Crystal  Space group  System  Method  Remark  Magnetic moment per atom [μB per atom]  observed
CrFeCuGa  P4mm  under an applied pressure of 16 GPa  DFT-PBE  -  0.00  -
In₂Fe₃AlO₉  Cmcm  -  DFT-r2SCAN  -  0.00  -
CrSnTe3  -  sheet  DFT-PBEsol  -  0.60  -
Mg₂YVO₆  Cmcm  -  PBE+U  -  0.00  -
TiVS₄  -  atomically thin sheet, at the lattice parameters of HfVS₄  DFT-PBE  -  0.17  -
CoRu  R3̄m  at the lattice parameters of CoFe  DFT-PBEsol  -  0.00  -
thiospinel zinc thiochromite  -  -1.5% uniaxial deformation along [001], cell otherwise fixed  DFT-r2SCAN  -  0.86  unstrained ZnCr2S4 (Fd-3m): saturation moment per atom = 0.8571 μB (single crystal, in a saturating field, 1.5 K, pulsed-field magnetisation)
Ba3CrF10  Cmcm  -  DFT-r2SCAN  -  0.14  -
Fe₂Ni₅  R3̄m  -  DFT-PBEsol  -  1.13  -
chromium(III) selenide  R3̄  under uniaxial strain of +0.75% in the [0001] direction  DFT-PBEsol  -  0.00  -
MnZn₃  P6̄m2  -  DFT (LDA)  not the ground state  0.31  -
PdCo₅  P6̄m2  -  DFT (LDA)  -  1.36  -
MnFeCo₃Pt₃  P4mm  at the lattice parameters of MnFeCo₃Ni₃  DFT-PBE  -  1.22  -
Co₃Te₄  Fd3̄m  (001) biaxial strain, ε∥ = +3%, ε⊥ = 0  DFT-r2SCAN  -  0.21  -
V₈Mn₂O₁₅F₅  Amm2  -  DFT-r2SCAN  -  0.63  -
copper manganese tin selenide  Amm2  -  DFT-HSE06  -  0.60  -
MnNiP  P6̄2m  -  DFT (LDA)  -  0.71  -
EuAl2Si2  P-3m1  +1.5% uniaxial strain along [0001], other dimensions held  DFT-PBE  -  1.38  unstrained EuAl2Si2 (P-3m1): saturation moment per atom = 1.4 μB (single crystal, in a saturating field, 2 K, SQUID magnetisation)
HfCrSb₂  P3̄m1  (0001) biaxial strain, ε = +1%  rSCAN  -  0.00  -
SrMn₄O₈  R3̄m  -  DFT-r2SCAN  -  1.08  -
Fe₂RuNi₂  R3̄m  -  DFT-PBEsol  -  1.05  -
ferrite (iron)  -  -  DFT-r2SCAN  -  2.67  saturation moment per atom = 2.22 μB (ground state)
TaNbCo4  F-43m  -  SCAN  -  1.00  -
MnFePtNi  P4mm  (110) biaxial strain, ε = -2.4%  DFT (LDA)  -  1.78  -
Ba2ZrFeO6  Fm-3m  -  DFT-PBE  doubtful  0.40  -
Y₅Rh₁₁Co₄C₄  P4/mmm  -  DFT-PBE  -  0.00  -
V2WMoS8  P-6m2  -  rev-vdW-DF2  -  0.12  -
ThCr2Si2-type LaCo2P2  I4/mmm  -  DFT-PBE  -  0.19  net moment = 0.184 μB/atom (at 2 K, from Arrott plots of the magnetisation, on a single crystal)
KMnTiF₇  Cmcm  -  PBE+U  -  0.50  -
tetragonal rutile vanadium dioxide  -  under uniaxial strain of -1% in the [001] direction  DFT-PBEsol  -  0.33  -
Ni2AuPb  Fm-3m  on the lattice of Ni2AuSn  DFT-PBEsol  -  0.00  -
LaYCo4P4  C2/m  spins ferromagnetic  r2SCAN+rVV10  -  0.34  -